Calculated properties

| Crystal | Space group | System | experiment | Theory | Average volume per atom [Å³/atom] |
|---|---|---|---|---|---|
| HfZr2TiO8 | P-42m | - | - | WC | 10.8 |
| rhombohedral BiFeO3 | - | - | volume = 12.48 Å³/atom (diffraction) | DFT (PBEsol) | 12.1 |
| SnSi2O6 | C222 | - | - | DFT (PBEsol) | 16.3 |
| SnZr2CGe2 | #119 | - | - | DFT (PBEsol) | 23.2 |
| ordered Sc0.6Al0.4N | #139 | - | - | DFT (PBEsol) | 10.2 |
| Ba2CaMoO6 | #87 | - | Ba2CaMoO6 (Fm-3m): volume = 14.71 Å³/atom (diffraction) | PET-MAD-S 1.6 (machine-learned potential) | 14.7 |
| YAu2Tl | #225 | - | - | DFT-LDA | 20.3 |
| TiMoCSn | #25 | P = 6 GPa | - | SevenNet-l3i5 (machine-learned potential) | 16.9 |